DFT results

Within PET-OMat-S (machine-learned potential), tetragonal Ag₈Sn intermetallic in I4/mmm, #139 is found to have a shear modulus (Hill average) of 18.83 GPa, a Young's modulus (Hill average) of 52.46 GPa, an elastic constant C11 of 118.3 GPa, an elastic constant C12 of 50.22 GPa, an elastic constant C13 of 77.36 GPa and an elastic constant C33 of 92.26 GPa.
Within r²SCAN, tetragonal strontium iridium phosphide SrIr₂P₂ in I4/mmm, #139 (-1.5% strain applied along the [110] axis) is found to have a mean transverse strain of 0.394 %.
hexagonal rubidium potassium mercury antimonide RbKHgSb in P6̄m2, #187 was studied in r²SCAN, where its energy of formation equals -0.36 eV/atom.
Within AK13, HfSi3C4 in Amm2 (Pm order) is found to have a median energy of the optical transitions of 6.292 eV.
Within r²SCAN, tetragonal CoNi₃Cu₄ intermetallic in P4mm, #99 is found to have a reflectance at 589 nm of 67.69 %, a refractive index at 589 nm of 2.100, an extinction coefficient at 589 nm of 4.049, a refractive index at 193 nm of 1.173 and an extinction coefficient at 193 nm of 1.979.
Within PET-MAD-S 1.6 (machine-learned potential), orthorhombic LaZn₂ intermetallic in Imma, #74 (biaxially strained by +0.75% in the (010) plane) is found to have a volume of 22.2 Å³/atom. Experimentally, unstrained LaZn2 (Imma) has a volume of 23.00 Å³/atom (diffraction).
Within rVV10, monoclinic niobium tin selenide Nb₂SnSe₆ in C2/m, #12 is found to have an energy of formation of -0.60 eV/atom.
Within HSEsol, Ti2Mo5Co in Pmmm (+3% uniaxial strain along [100]) is found to have a density of states within about 0.2 eV of the Fermi level of 0.558 states/eV per atom, a spin polarisation near the Fermi level of 20.06 % and a largest spin moment on one atom of 1.807 μB.
Within GGA-PBEsol, triclinic gallium tantalum oxide GaTaO₄ in P1, #1 is found to have a volume of 10.8 Å³/atom.
Within rVV10, C4H5BrN2O in P-1 (remark: without LO-TO splitting) is found to have a top optical phonon of 3489 cm-1.
Zn5SeTe4 in I-4m2 was studied in MACE-MPA-0 (machine-learned potential), where its energy of formation equals -0.53 eV/atom.
Ba6Bi3N2 in I4/mmm was studied in r²SCAN+rVV10, where its energy of formation equals -0.82 eV/atom.
Within rev-vdW-DF2, SrAlGe in P-6m2 is found to have a volume of 25.6 Å³/atom.
rhombohedral strontium platinum chloride SrPtCl₆ in R3̄m, #166 was studied in HSE06+D3 (remark: doubtful: it relaxed to a cell whose proportions differ from the given one's by over 8%), where its calculated band gap equals 3.12 eV.
trigonal Hg₃SSe₂ in P3m1, #156 was studied in HSE06 (remark: doubtful: it includes the strain energy of another functional's geometry), where its energy of formation equals -0.27 eV/atom.
trigonal yttrium zirconium phosphide Y₂ZrP₃ in P3̄m1, #164 was studied in optB86b-vdW (remark: doubtful: it includes the strain energy of another functional's geometry), where its energy of formation equals -1.63 eV/atom.
Within MVS, hexagonal titanium indium phosphide Ti₄InP₃ in P6₃/mmc, #194 is found to have a density of states within about 0.4 eV of the Fermi level of 0.500 states/eV per atom.
Within MACE-MPA-0+D3(BJ) (machine-learned potential), monoclinic Hf₂PtS₂Se₄ in Cm, #8 (-2% strain applied along the [001] axis) is found to have an energy relative to the unstrained cell of 1.008 meV/atom and a uniaxial stress, positive in tension of -0.698 GPa.
monoclinic Mg₂Hg₂BeZn₃S₈ in Pm, #6 was studied in optB88-vdW, where its calculated band gap equals 0.97 eV.
Within HSE06, cubic sodium lithium tantalum oxide NaLi₃Ta₄O₁₂ in Im3̄, #204 is found to have a calculated smallest direct gap of 4.060 eV.
tetragonal Mn₅Fe₂Co₃ intermetallic in P4/mmm, #123 (biaxially strained by +1% in the (100) plane) was studied in GGA-PBEsol, where its volume equals 11.0 Å³/atom.
Ge-III (biaxially strained by -1.5% in the (100) plane) was studied in GGA-PBEsol, where its calculated band gap equals 0.38 eV.
Within GGA-PBEsol, beta-NiMn (+2% strain applied along the [001] axis) is found to have a density of states within about 0.2 eV of the Fermi level of 0.758 states/eV per atom, a mean Fermi velocity of 3.336 10⁵ m/s, a spin polarisation near the Fermi level of -63.14 %, a largest spin moment on one atom of 3.425 μB, an energy relative to the unstrained cell of 0.103 meV/atom and a uniaxial stress, positive in tension of 0.664 GPa.
trigonal gallium aluminum antimonide GaAlSb₂ in P3m1, #156 was studied in HSE06, where its volume equals 29.1 Å³/atom.